## WZ InP, (11-20)-plane biaxial strain: -0.8%
Vashishta (force field) results
volume: 25.6 Å³/atom
lab value: unstrained InP (F-43m): volume 25.41 Å³/atom (diffraction)

## Bi1 Ir1 La1 O6 (P312)
r2SCAN results
volume: 14.7 Å³/atom

## Cu1 Ni1 V2 (P4/mmm)
PBEsol results
volume: 11.8 Å³/atom

## Pt3Pd3Ag3In2Ga (Cmm2)
LDA results
volume: 15.6 Å³/atom

## LiFeBr4 (I-4)
SCAN+rVV10 results
remark: doubtful: it relaxed to a cell whose proportions differ from the given one's by over 8%
volume: 29.2 Å³/atom

## C1 N2 Ti6 Zr3 (C2/m), (001)-plane biaxial strain: +0.8%
TM results
volume: 15.4 Å³/atom

## Mg2LaZn2 (I4/mmm), -3% biaxial strain in the (110) plane
PBEsol results
volume: 21.6 Å³/atom

## N4 Ru1 Ti1 W2 (P-3m1)
r2SCAN results
volume: 10.0 Å³/atom

## Nb2WMo (Pmmm)
PBEsol results
volume: 16.3 Å³/atom

## CdHg3Te4 (Amm2)
Stillinger-Weber (force field) results
volume: 33.8 Å³/atom

## As1 In6 N2 P3 (P3m1)
vdW-DF2 results
volume: 25.1 Å³/atom

## Ge1 Mg3 Se4 (I-42m)
WC results
volume: 27.3 Å³/atom

## alpha-LiFeO2-type LiInO<sub>2</sub>
PET-OMat-S (machine-learned potential) results
volume: 11.4 Å³/atom

## ordered Al<sub>0.75</sub>In<sub>0.25</sub>Sb (P-43m)
PBEsol results
volume: 30.4 Å³/atom

## Bi1 C2 O6 Sb1 (R3m)
sX-LDA results
volume: 12.4 Å³/atom

## Ca2 Co4 Ge4 Lu1 Y1 (C2/m)
HSE06 results
volume: 18.3 Å³/atom

## ordered In<sub>0.8</sub>Ga<sub>0.2</sub>P<sub>0.2</sub>As<sub>0.8</sub> (Imm2), -1.6% strain applied along the [010] axis
HSE06 results
volume: 26.5 Å³/atom

## S2 Se3 Te1 Zn6 (P1), -0.75% strain applied along the [001] axis
MACE-MPA-0 (machine-learned potential) results
volume: 23.3 Å³/atom

## Ga1 Lu1 O3 (R-3c)
HISS results
volume: 10.6 Å³/atom

## Cu1 Na4 O2 Rb1 Se1 (P4/mmm)
PBEsol results
volume: 21.6 Å³/atom

## Bi1 Co4 In4 Sb3 (P-43m), +1% strain applied along the [110] axis
r²SCAN+SOC results
volume: 19.9 Å³/atom

## C (R-3m), +1.2% strain applied along the [0001] axis
LDA results
volume: 9.0 Å³/atom
lab value: unstrained C (Fd-3m): volume 5.67 Å³/atom (293 K, diffraction)

## Al2 Ga1 Mn1 (I4/mmm)
PET-OMat-S (machine-learned potential) results
volume: 14.2 Å³/atom

## Cl1 Na2 O6 Sc1 (R-3)
SOGGA results
volume: 10.0 Å³/atom

## V2MoCr (Fm-3m), +0.75% uniaxial strain along [110]
r²SCAN-L results
volume: 13.4 Å³/atom

## N2 Si1 Zn1 (I-42d)
MS0 results
volume: 10.3 Å³/atom

## Fe1 Mn1 Ru4 Zr2 (I4/mmm)
PET-OMat-S (machine-learned potential) results
volume: 15.5 Å³/atom

## V2Ga (I4/mmm)
r²SCAN+D3(BJ) results
volume: 13.4 Å³/atom

## ordered CsBa<sub>0.25</sub>Sr<sub>0.75</sub>Bi (I-42m), (001)-plane biaxial strain: +0.8%
HSE06 results
volume: 52.5 Å³/atom

## As1 B5 N2 P2 (I-4m2), at a pressure of 2.5 GPa
PBEsol results
volume: 9.4 Å³/atom

## La1 Nb1 O6 Sr2 (R-3)
AM05 results
volume: 15.2 Å³/atom

## Pt3Se4TeS (Cm)
r²SCAN+D3(BJ) results
volume: 21.1 Å³/atom